First-principles data

[SevenNet-0+D3(BJ) (machine-learned potential)] rhombohedral Ag2MnTeO6 [R3, rhombohedral]: V/N = 13.0 Å³/atom
[HSE06 hybrid DFT] Bi3SbTe3 [P21/m]: V/N = 37.2 Å³/atom
[MACE-MPA-0 (machine-learned potential)] tetragonal Ta3Ru [P4/mmm, tetragonal], +0.75% biaxial strain parallel to (001): V/N = 17.2 Å³/atom
[SevenNet-0 (machine-learned potential)] trigonal La3LuSc2O9 [P3m1, trigonal], -3% biaxial strain parallel to (0001): V/N = 13.8 Å³/atom
[DFT (PBEsol)] CsAgS3 [C2/c], -1% biaxial strain in the (001) plane: V/N = 26.6 Å³/atom
[MACE-MPA-0 (machine-learned potential)] orthorhombic AuGa2 [Cmce, orthorhombic]: V/N = 19.7 Å³/atom; vs experiment: AuGa2 (Fm-3m): volume 18.57 Å³/atom (diffraction)
[DFT (PBEsol)] MgHg2S3 [Imm2] (remark: doubtful: it relaxed to a cell whose proportions differ from the given one's by over 8%): V/N = 24.3 Å³/atom
[SevenNet-l3i5 (machine-learned potential)] orthorhombic AgCu4CoSn2 [Pmm2, orthorhombic], +1% biaxial strain parallel to (010): V/N = 15.0 Å³/atom
[PET-OMat-S (machine-learned potential)] orthorhombic AgCuAuI2Br2 [Aem2, orthorhombic]: V/N = 32.4 Å³/atom
[HSEsol+SOC] tetragonal MgHfPtZn [P4_2/mmc, tetragonal]: V/N = 16.7 Å³/atom
[DFT (PBEsol)] monoclinic RbKOsO2F4 [Cm, monoclinic], at a pressure of 8 GPa: V/N = 13.2 Å³/atom
[r2SCAN meta-GGA] trigonal Rh3Zn2Sb [P-3m1, trigonal]: V/N = 14.5 Å³/atom
[EAM (force field)] monoclinic PdAu5 [C2/m, monoclinic]: V/N = 16.6 Å³/atom
[rev-vdW-DF2] PdAlF6 [C2/m]: V/N = 12.2 Å³/atom
[HSE06 hybrid DFT] orthorhombic Ca2BiInS5 [Cmc2_1, orthorhombic], at a pressure of 6 GPa: V/N = 21.3 Å³/atom
[PET-OMAD-S (machine-learned potential)] rhombohedral In3Ga5As8 [R3m, rhombohedral], ordered R3m structure with 25% unlike-atom pairs: V/N = 24.8 Å³/atom